Formula, Space group, Case, Theory, Remark, Result, experimental value
Mg14CdZnO16, "P4/mmm, #123", -, r²SCAN, -, lattice thermal conductivity in its best direction at 300 K by the Boltzmann equation in r2SCAN 16.05 W/(m K), -
Al5Nb3O12, "P6_3/mmc, #194", -, "an independent-particle absorption spectrum (r2SCAN+rVV10, shifted to HSE06's gap)", -, calculated height of the onset of absorption above the band gap 0.56 eV; birefringence at 589 nm 1.095; refractive index at 589 nm 2.79, -
Nb2CoB2, "P4/mbm, #127", (201) surface plane, r²SCAN, -, work function 4.5 eV, -
Ca2Al3O6, I-43m, gap: G0W0, "the Bethe-Salpeter equation (on r2SCAN's bands, from G0W0's gap), with any spin-orbit correction", -, "photon energy of the first bright exciton, with its try's spin-orbit shift 2.06 eV", -
ZrNb3N3, "Pm-3m, #221", spin-orbit: if heavy, r2SCAN with the coupling to phonons, -, "Sommerfeld coefficient γ in r2SCAN, with any correction for spin-orbit coupling 12.48 mJ/(mol K²)", -
ordered Sn0.5Si3.5N5, "P2_1/m, #11", -, HSE06, -, calculated band gap 2.0 eV, -
zavaritskite (bismuthyl fluoride), -, -, r2SCAN+rVV10, -, volume 14 Å³/atom, volume 14.57 Å³/atom (diffraction)
Ti3GaO, "Cmcm, #63", -, r²SCAN, -, bulk modulus 166 GPa, -
Ti2MoCu, "P4/mmm, #123", (102) surface plane, r²SCAN, -, work function 4.3 eV, -
Tb4YN3, P63/mmc, -, r²SCAN, -, formation energy -1.4 eV/atom, -
Re2CoGaGe4, "P-4n2, #118", -, HSE06, -, calculated least direct gap 0.41 eV, -
hexagonal MnCoSi, -, (10-12) surface plane, r²SCAN, perhaps lowered by a distortion, surface energy 1.4 J/m2, -
wurtzite carborundum, -, temperature: 300, r²SCAN, -, lattice thermal conductivity in its best direction at 300 K by the Boltzmann equation in r2SCAN 494.53 W/(m K); mean lattice thermal conductivity with one isotope of each element at 300 K by the Boltzmann equation in r2SCAN 531.35 W/(m K); share of the heat-carrying phonons' scattering that is by four-phonon collisions at 300 K by the Boltzmann equation in r2SCAN 1.2 %; free path beyond which half of the heat is carried at 300 K by the Boltzmann equation in r2SCAN 906.1 nm; lattice thermal conductivity along a at 300 K by the Boltzmann equation in r2SCAN 494.53 W/(m K); lattice thermal conductivity along b at 300 K by the Boltzmann equation in r2SCAN 494.53 W/(m K), "SiC (hexagonal α, P63mc): thermal conductivity 490 W/(m K) (single crystal, in the basal plane, 298 K)"
W3N2, "R-3m, #166", -, r²SCAN, -, formation energy -0.3 eV/atom, -
LuNbO3, "Pnma, #62", -, "r2SCAN with independent particles and HSE06's gap, at long wavelengths", -, long-wave birefringence by independent particles 0.563; long-wave refractive index by independent particles 2.96, -
BaLa2O2, "I4/mmm, #139", -, "Meep, on r2SCAN", -, wire-grid extinction ratio at 365 nm 3.8 dB; wire-grid transmittance at 365 nm 58 %, -
Mg7BeSi16O40, P2, -, r²SCAN, -, electronic permittivity by r2SCAN 2.22, -
CaSnWO6, P312, -, r²SCAN, -, density 6.06 g/cm³; energy above competing phases 136 meV/atom; cohesive energy 5.78 eV/atom, -
Cs2TlAs7, "P2_12_12_1, #19", -, HSE06, -, calculated least direct gap 1.24 eV, -
Co4Sn3Ge3Te6, "R-3, #148", "temperature: 300, bands: hse06, carriers: electrons, doping: 19", perturbation theory (r2SCAN), -, "electronic permittivity, as AMSET was given it 22.4", -
Fe2Pd3, "Cmcm, #63", -, r²SCAN, -, largest atomic moment 3.42 μB; magnetisation 1.24 T; size of the spin polarisation at Fermi level 49 %; lead of parallel spins over the best other order 42 meV per magnetic atom, -
YScO2(O2), "Cm, #8", temperature: 300, Boltzmann equation in r2SCAN, -, "mean lattice thermal conductivity in r2SCAN at 300 K 12.2 W/(m K); lattice thermal conductivity in its worst direction at 300 K by the Boltzmann equation in r2SCAN 11.20 W/(m K); ratio of the best direction's lattice thermal conductivity to the worst's at 300 K by the Boltzmann equation in r2SCAN 1.22; mean width of the phonons, as a share of their frequency, at 300 K by the Boltzmann equation in r2SCAN 1.53 %; share of the lattice thermal conductivity that is tunnelling between modes at 300 K by the Boltzmann equation in r2SCAN 1.82 %", -
Nb3Tc4Ga2, "I4/mmm, #139", spin-orbit: if heavy, "phonons alone in r2SCAN, at 300 K", -, "phonon-limited resistivity at 300 K in r2SCAN, with any correction for spin-orbit coupling 16.05 μΩ cm; mean free path of electrons at 300 K in r2SCAN, with any correction for spin-orbit coupling 14.0 nm", -
Ag2Co2In(PO4)3, C2/c, -, r2SCAN+U, -, magnetic moment 0.0 μB/atom, -
Y4GaS3, "I4/mmm, #139", -, r²SCAN, -, formation energy -1.9 eV/atom, -
ScSbTe3, "C2/c, #15", temperature: 300, r2SCAN+rVV10, -, lattice thermal conductivity in its best direction at 300 K by the Boltzmann equation in r2SCAN 1.57 W/(m K); mean lattice thermal conductivity with one isotope of each element at 300 K by the Boltzmann equation in r2SCAN 1.35 W/(m K); share of the heat-carrying phonons' scattering that is by four-phonon collisions at 300 K by the Boltzmann equation in r2SCAN 7.4 %; free path beyond which half of the heat is carried at 300 K by the Boltzmann equation in r2SCAN 35.6 nm; lattice thermal conductivity along a at 300 K by the Boltzmann equation in r2SCAN 0.99 W/(m K); lattice thermal conductivity along b at 300 K by the Boltzmann equation in r2SCAN 1.47 W/(m K), -
PbLa4Ti4O15, "P-3c1, #165", -, PBEsol, -, static dielectric constant 95, -
GdLuO3, "C2, #5", -, r²SCAN, without scattering by spins, lattice thermal conductivity along a at 300 K by the Boltzmann equation in r2SCAN 9.45 W/(m K); lattice thermal conductivity along b at 300 K by the Boltzmann equation in r2SCAN 9.40 W/(m K); lattice thermal conductivity along c at 300 K by the Boltzmann equation in r2SCAN 9.59 W/(m K); mean lattice thermal conductivity with one isotope of each element at 300 K by the Boltzmann equation in r2SCAN 9.73 W/(m K); lattice thermal conductivity in its best direction at 300 K by the Boltzmann equation in r2SCAN 10.28 W/(m K), -
GeTe2 (germanium ditelluride), "P-3m1, #164", (01-11) surface plane, PBEsol, -, work function 4.7 eV, -
YSbSe3, "Pnma, #62", -, r²SCAN, -, volume 27 Å³/atom, -
SnTa2O6, "P4, #75", -, r²SCAN, -, density 7.55 g/cm³; energy above competing phases 44 meV/atom; cohesive energy 6.72 eV/atom, -
Sb2Te2S, R3m, -, r2SCAN+rVV10, -, density 5.94 g/cm³; energy above competing phases 53 meV/atom; cohesive energy 2.87 eV/atom, -